Calculated properties

Calculations on tetragonal AgRh₂Ru [No. 123] with DFT-PBEsol yield a softest optical mode frequency at q = 0 (negative if unstable) of 106.1 cm-1, a phonon resistivity ρph perpendicular to c at T = 300 K of 8.921 micro-ohm cm, a phonon-limited resistivity along the c axis at 300 K of 12.46 micro-ohm cm, an electron-phonon mass enhancement parameter λ of 0.461 and an average distance an electron travels between collisions at 300 K of 8.350 nm. Calculations on orthorhombic Bi₃Cd₂Ca₂K₄Sb [No. 42] with PET-MAD-S 1.6 (machine-learned potential) yield a formation energy from the elements of -0.74 eV/atom. Calculations on LaCo5Al2 [I4/mmm] with DFT-r2SCAN yield a formation energy from the elements of 0.05 eV/atom. With r2SCAN+D3(BJ)-ATM, we obtain for orthorhombic ZrSe₅ [No. 63] (uniaxial [001] strain of -2.4%) a cell volume per atom of 26.1 Å³/atom. With optPBE-vdW, we obtain for hexagonal LiKSe [No. 187] a B0 of 24 GPa. With DFT (LDA), we obtain for trigonal Pd₄Se₇S [No. 156] (remark: doubtful: it includes the strain energy of another functional's geometry) a ΔE_mix vs. P3̄m1 PdSe₂ and P3̄m1 PdS₂ of 1.915 meV atom⁻¹. Calculations on tetragonal hafnium(IV) telluride (HfTe₂) [No. 139] with DFT-HSE06 yield a theoretical energy band gap of 0.00 eV. Calculations on tetragonal GaPt₂TiSr [No. 119] (biaxial ε∥ = -0.5%, (001) plane) with r2SCAN-L yield a theoretical energy band gap of 0.00 eV. With DFT-r2SCAN, we obtain for monoclinic La₄SiSeS₂ [No. 10] an electron-phonon mass enhancement parameter λ of 0.276 and an average distance an electron travels between collisions at 300 K of 8.673 nm. With AM05, we obtain for trigonal SrBa₂As₂ [No. 164] (remark: without LO-TO splitting) a top zone-centre optical mode of 145 cm-1. With DFT-HSE06, we obtain for CdCuOS [P4/nmm] (remark: doubtful: it relaxed to a cell whose proportions differ from the given one's by over 8%) a near-Fermi-level density of states (DOS, window half-width ≈ 0.2 eV) of 0.155 states/eV per atom. Calculations on HfZrC2 [Pmmn] with DFT-PBEsol yield an electron-phonon mass enhancement parameter λ of 0.174 and an average distance an electron travels between collisions at 300 K of 22.20 nm. With HSE06+BSE, we obtain for tetragonal CdRb₂GeSe₄ [No. 121] a ground-state direct-exciton binding energy of 0.506 eV. Calculations on monoclinic Sn₂Pb₃MgTe₆ [No. 12] with PBEsol0+SOC yield a theoretical energy band gap of 0.89 eV. Calculations on tetragonal Al₂CuPSe₂ [No. 119] with DFT-r2SCAN yield a theoretical energy band gap of 1.32 eV. Calculations on La2InGa3Al4 [Amm2] (+0.8% uniaxial strain along [001]) with DFT-r2SCAN yield a softest optical mode frequency at q = 0 (negative if unstable) of 73.51 cm-1. With PET-OMat-S (machine-learned potential), we obtain for CsHf2N3 [P-3m1] a cell volume per atom of 15.4 Å³/atom. Calculations on diamond cubic elemental tin (biaxial ε∥ = +1%, (111) plane) with DFT (LDA) yield a near-Fermi-level density of states (DOS, window half-width ≈ 0.2 eV) of 0.097 states/eV per atom. Calculations on orthorhombic Cd₂Zn₂SSe₂Te [No. 38] with DFT (LDA) (remark: doubtful: the gap is so narrow that the bands may be inverted) yield an electron effective mass of 0.06 mₑ. With PBE0-1/3, we obtain for tetragonal ZrHf₃O₈ [No. 115] (biaxial ε∥ = -2.25%, (100) plane) a theoretical minimum direct band gap of 7.505 eV. With DFT (LDA), we obtain for AlB2-type chromium diboride (remark: doubtful) a formation energy from the elements of -0.38 eV/atom. As measured, it has a formation enthalpy of -119.4 kJ/mol (298 K, solute-solvent drop calorimetry). With DFT-r2SCAN, we obtain for tetragonal Zn₃Co₄Fe [No. 123] a magnetization M of 1.07 μB/atom. With optB88-vdW, we obtain for tetragonal Al₃Rh₂Mn [No. 123] (biaxial ε∥ = +1.5%, (001) plane) a near-Fermi-level density of states (DOS, window half-width ≈ 0.2 eV) of 0.406 states/eV per atom, a near-EF spin polarization of -7.50 % and a highest spin moment of any atom of 2.206 Bohr magnetons. With MACE-MPA-0 (machine-learned potential), we obtain for orthorhombic InB₃P₂As₂ [No. 38] a G_VRH of 33.62 GPa, an aggregate Young's modulus Y (VRH) of 91.51 GPa, a ν (Hill average) of 0.361, an estimated Vickers hardness (empirical correlation) of 5.076 GPa, a speed of sound (longitudinal, polycrystalline) of 5.760 km/s and a polycrystalline shear wave velocity of 2.686 km/s. Calculations on trigonal Ga₃Ba₄Si₅ [No. 156] with DFT-HSE06 yield a cell volume per atom of 26.2 Å³/atom. Calculations on triclinic BiHgNaBr₃Cl₃ [No. 1] with MACE-MPA-0 (machine-learned potential) yield a formation energy from the elements of -1.09 eV/atom. With PET-MAD-S 1.6 (machine-learned potential), we obtain for tetragonal SnSi₃ [No. 115] (uniaxial [100] strain of -3%) a cell volume per atom of 23.1 Å³/atom. With DFT-PBEsol, we obtain for Pt6AlGe [I-42m] a B0 of 243 GPa. Calculations on orthorhombic CoMn [No. 51] (under 4 GPa) with LDA (VWN) yield a near-Fermi-level density of states (DOS, window half-width ≈ 0.2 eV) of 0.967 states/eV per atom and an avg. Fermi velocity vF of 2.844 10⁵ m/s. With PBEsol+D3(BJ), we obtain for Al [Pm-3n] a cell volume per atom of 16.0 Å³/atom. In the lab, Al (Fm-3m) shows a volume of 16.41 Å³/atom (diffraction). Calculations on rhombohedral AlSc₂Ga₂N₅ [No. 160] (under 9 GPa) with DFT-HSE06 yield a theoretical energy band gap of 1.82 eV. With r2SCAN+D3(BJ), we obtain for PS2 [C2/m] a softest optical mode frequency at q = 0 (negative if unstable) of -191.7 cm-1.